First-principles data

Q: What does revPBE give for TiS (Cmcm, #63)?
A: The DOS near EF (about ±0.4 eV) is 0.620 states/eV per atom.

Task: estimate the SevenNet-l3i5 (machine-learned potential) result for GaScMgO4 (R3m, #160).
Answer: arithmetic mean of the Voigt and Reuss shear moduli 62.86 GPa, Hill-averaged Young's modulus 165.6 GPa, C11 233.7 GPa, C12 120.1 GPa, C13 106.9 GPa and C33 227.6 GPa

Task: estimate the TASK result for ZnHgS2 (P3m1, #156) (biaxially strained by +1% in the (10-10) plane, cell otherwise fixed).
Answer: calculated energy band gap 1.60 eV

Q: What does GGA-PBEsol give for Ir3Co (Cmmm) (+2.25% biaxial strain in the (001) plane)?
A: The cell volume per atom is 13.7 Å³/atom.

Task: estimate the r²SCAN result for V4TiSi3 (I4/mcm, #140) ((001) in-plane biaxial strain of +1.2%).
Answer: strain component in the direction normal to (001) -0.728 %

Experiment gives unstrained LiBr (NaCl structure, Fm-3m) a longitudinal speed of sound of 3.622 km/s (polycrystal, derived from elastic constants and density, VRH average), a transverse speed of sound of 2.072 km/s (polycrystal, derived from elastic constants and density, VRH average) and a Debye temperature of 249 K (298 K, from elastic constants). Experiment gives unstrained LiBr (rock salt, Fm-3m) a Poisson's ratio of 0.259 (300 K, Hill average of single-crystal elastic constants, ultrasonic pulse).
Q: What does r²SCAN give for LiBr (Fm-3m, #225) (in the LiCl lattice)?
A: The Poisson's ratio (Voigt–Reuss–Hill average) is 0.253, the polycrystalline longitudinal elastic wave velocity vl is 5.307 km/s, the polycrystalline transverse sound velocity is 3.051 km/s and the Debye temperature (elastic) is 396.3 K.

Task: estimate the PET-OMAD-S (machine-learned potential) result for Na6CTe (Pmmm).
Answer: cell volume per atom 31.7 Å³/atom

Task: estimate the HSE06@PBE result for a 2D sheet of Sb4Se3Te3 (under an in-plane biaxial strain of -3%).
Answer: electron affinity 4.29 eV

Q: What does DFT-LDA give for RuPtGa2 (P4/mmm)?
A: The N(EF) is 0.258 states/eV per atom and the ⟨vF⟩ is 7.580 10⁵ m/s.

Task: estimate the GGA-PBEsol result for GeSiO4 (P2_1, #4) (-0.8% uniaxial strain parallel to [001]).
Answer: average electron effective mass 0.56 m0

Task: estimate the GGA-PBEsol result for Ir3RhO8 (Cmmm, #65).
Answer: cell volume per atom 10.5 Å³/atom

Task: estimate the GGA-PBEsol result for HgMg3Te4 (P-43m, #215) (at 2 gigapascals) (remark: doubtful).
Answer: cell volume per atom 32.1 Å³/atom

Q: What does GFN1-xTB (tight binding) give for Ge5Si3 (Pmm2, #25) (+0.75% uniaxial strain parallel to [100])?
A: The ΔE vs. the undeformed cell is 0.417 meV per atom and the σ (uniaxial, tension positive) is 0.752 GPa.

Task: estimate the PW91 result for LaMnPS (P4/nmm) (at 8 GPa).
Answer: calculated energy band gap 0.00 eV

Q: What does MACE-MPA-0 (machine-learned potential) give for NbTa2RuO8 (Cmmm, #65) (remark: without LO-TO splitting)?
A: The highest phonon wavenumber at q = 0 (without LO–TO splitting) is 633 cm⁻¹.

Q: What does PBE+D3(BJ) give for ZrCl4 (P2/c) (-3% uniaxial strain along [100], other dimensions held)?
A: The ΔE vs. the undeformed cell is 2.219 meV per atom and the σ (uniaxial, tension positive) is -0.710 GPa.

As measured, MnAs (Pnma) has a volume of 16.73 Å³/atom (diffraction).
Q: What does GGA-PBEsol give for MnAs (P6_3/mmc, #194)?
A: The cell volume per atom is 14.9 Å³/atom.

Q: What does PBE+D3(BJ) give for SnSi4C5 (P3m1, #156) ((11-20) in-plane biaxial strain of +1%)?
A: The calculated Eg (direct) is 2.151 eV.

Measurements on BaS (Fm-3m) find a formation enthalpy of -460 kJ/mol (298 K, tabulated standard enthalpy).
Task: estimate the r²SCAN result for BaS (P6_3/mmc, #194) (starting from the NiAs-type structure).
Answer: formation energy from the elements -2.33 eV atom⁻¹

Q: What does PBE+D3(BJ) give for a 2D sheet of ScInS3?
A: The calculated Eg (direct) is 0.889 eV.

Task: estimate the MACE-MPA-0 (machine-learned potential) result for TiTaNbC3 (I4mm) (+1% uniaxial strain along [110]).
Answer: ΔE vs. the undeformed cell 2.035 meV per atom and σ (uniaxial, tension positive) 5.886 GPa

Q: What does PET-OMat-S (machine-learned potential) give for AlLa3B (Pm-3m, #221)?
A: The arithmetic mean of the Voigt and Reuss shear moduli is 16.51 GPa, the Hill-averaged Young's modulus is 44.15 GPa, the C11 is 65.90 GPa, the C12 is 34.63 GPa and the C44 is 17.13 GPa.

Task: estimate the GFN1-xTB (tight binding) result for ZrPtS2Se2 (Pm) (remark: doubtful: it relaxed to a cell whose proportions differ from the given one's by over 8%).
Answer: average electron effective mass 0.58 m0

Q: What does GGA-PBE give for Sn2Ga2Co3 (Cm, #8)?
A: The average distance from the Co site to the atoms in its nearest-neighbour shell is 2.582 angstrom.